Calculated properties

| crystal | space group | system | functional | result | lab value |
|---|---|---|---|---|---|
| InNa7O4 | Cmmm | - | DFT (PBE) | volumetric mass density 2.627 g/cc; average nearest-neighbor distance 2.318 Å; unit-cell parameter a 6.802 Å; cell parameter along the b axis 9.297 Å; cell length c 6.792 Å; average distance from the Na site to its 2 nearest neighbors 2.390 Å | - |
| Hf2La2O7 pyrochlore | - | - | DFT (PBE) | volumetric mass density 7.807 g/cc; average nearest-neighbor distance 2.170 Å; unit-cell parameter a 10.83 Å; average distance from the La site to its 8 nearest neighbors 2.576 Å | density 7.84 g/cm³ (pyrochlore), a = 10.753 Å (pyrochlore, powder, calcined at 1200 °C, synchrotron XRD) |
| AlGeTa2 | Immm | - | r2SCAN meta-GGA | volumetric mass density 11.55 g/cc; average nearest-neighbor distance 2.692 Å; unit-cell parameter a 3.468 Å; cell parameter along the b axis 4.589 Å; cell length c 8.335 Å; average distance from the Al site to its 4 nearest neighbors 2.749 Å | - |
| Ga2MnO6Sn | P-6m2 | - | DFT (PBEsol) | volumetric mass density 5.947 g/cc; average nearest-neighbor distance 2.010 Å; unit-cell parameter a 3.348 Å; cell length c 11.77 Å; average distance from the Sn site to its 5 nearest neighbors 2.026 Å | - |
| PbSi9 | C2 | - | DFT (PBEsol) | volumetric mass density 4.612 g/cc; average nearest-neighbor distance 2.506 Å; unit-cell parameter a 8.890 Å; cell parameter along the b axis 6.989 Å; cell length c 5.341 Å; angle between the a and c axes of the conventional cell 93.51 degrees | - |
| AlPd2Si2 | P-3m1 | - | DFT (PBEsol) | volumetric mass density 6.409 g/cc; average nearest-neighbor distance 2.442 Å; unit-cell parameter a 4.167 Å; cell length c 5.101 Å; average distance from the Pd site to its 11 nearest neighbors 2.705 Å | - |
| rock-salt SrO | Fm-3m | - | DFT (PBEsol) | volumetric mass density 5.134 g/cc; average nearest-neighbor distance 2.559 Å; unit-cell parameter a 5.118 Å; average distance from the O site to its 6 nearest neighbors 2.559 Å | density 5.05 g/cm³ (cubic), a = 5.16 Å (powder, X-ray diffraction) |
| Ag3Pt3SbSn | Pmm2 | - | DFT (PBE) | volumetric mass density 13.11 g/cc; average nearest-neighbor distance 2.832 Å; unit-cell parameter a 4.736 Å; cell parameter along the b axis 5.838 Å; cell length c 5.263 Å; average distance from the Ag site to its 12 nearest neighbors 2.967 Å | - |
| BNP2 | Pmm2 | - | DFT (PBE) | volumetric mass density 3.357 g/cc; average nearest-neighbor distance 1.844 Å; unit-cell parameter a 2.899 Å; cell parameter along the b axis 3.747 Å; cell length c 3.952 Å; average distance from the P site to its 4 nearest neighbors 2.116 Å | - |
| rutile TiO2 | P42/mnm | - | DFT (PBE) | volumetric mass density 4.139 g/cc; average nearest-neighbor distance 1.960 Å; unit-cell parameter a 4.647 Å; cell length c 2.968 Å; average distance from the Ti site to its 6 nearest neighbors 1.975 Å | density 4.2 g/cm³ (rutile, 293 K), a = 4.594, c = 2.959 Å (rutile) |
| stishovite (O2Si) | - | - | DFT (PBEsol) | volumetric mass density 4.228 g/cc; average nearest-neighbor distance 1.768 Å; unit-cell parameter a 4.194 Å; cell length c 2.683 Å; average distance from the Si site to its 6 nearest neighbors 1.783 Å | density 4.29 g/cm³ (stishovite, from X-ray cell), a = 4.204, c = 2.678 Å (stishovite) |
| O6PSr2V | P4/mmm | - | DFT (PBEsol) | volumetric mass density 5.436 g/cc; average nearest-neighbor distance 1.985 Å; unit-cell parameter a 3.793 Å; cell length c 7.498 Å; average distance from the P site to its 6 nearest neighbors 1.825 Å | - |
| bcc Fe | - | - | DFT (PBEsol) | volumetric mass density 8.428 g/cc; average nearest-neighbor distance 2.427 Å; unit-cell parameter a 2.802 Å; average distance from the Fe site to its 8 nearest neighbors 2.427 Å | density 7897 kg/m³ (293 K, pure), a = 2.86 Å (bcc, 298 K) |
| zinc-blende SZn | - | -0.5% uniaxial strain along [110] | DFT (PBE) | volumetric mass density 4.018 g/cc; average nearest-neighbor distance 2.355 Å; smallest first-neighbour distance of sulfur 2.355 Å; largest S–ligand distance in the first coordination shell 2.357 Å; mean transverse normal strain 0.140 % | unstrained SZn (β (cubic), F-43m): density 4.1 g/cm³ (theoretical density) |
| GeSi2 | P3m1 | - | DFT (PBE) | volumetric mass density 3.309 g/cc; average nearest-neighbor distance 2.397 Å; unit-cell parameter a 3.935 Å; cell length c 9.638 Å; average distance from the Ge site to its 4 nearest neighbors 2.420 Å | - |
| As2GaIn2N | Imm2 | - | DFT (PBEsol) | volumetric mass density 5.999 g/cc; average nearest-neighbor distance 2.252 Å; unit-cell parameter a 3.845 Å; cell parameter along the b axis 12.06 Å; cell length c 5.530 Å; average distance from the N site to its 4 nearest neighbors 2.152 Å | - |